compound & space group & case & functional & remark & result & lab value \\
\hline
KGdPdO3 & C2/m & (100) surface, 6.3 Å film & PBEsol & - & largest local magnetic moment (spin contribution) 6.833 μ_B & - \\
Ba2CaS3 & P-3m1 & P substituting for S (next to 3 Ba and 3 Ca), 1 in 12 & r2SCAN & - & calculated maximum gap around the Fermi energy 1.064 eV; calculated E_LUMO − E_HOMO 0.663 eV & - \\
Sr2ZnPAs & Cmc21 & (110) surface, 4.1 Å film & optB88-vdW & doubtful: it includes the strain energy of another functional's geometry & surface energy 0.79 J/m2 & - \\
orthorhombic MoP2 & Cmc21 & - & LDA & - & calculated energy gap 0.00 eV & band gap = 0 eV (orthorhombic Cmc21, metallic, no gap) \\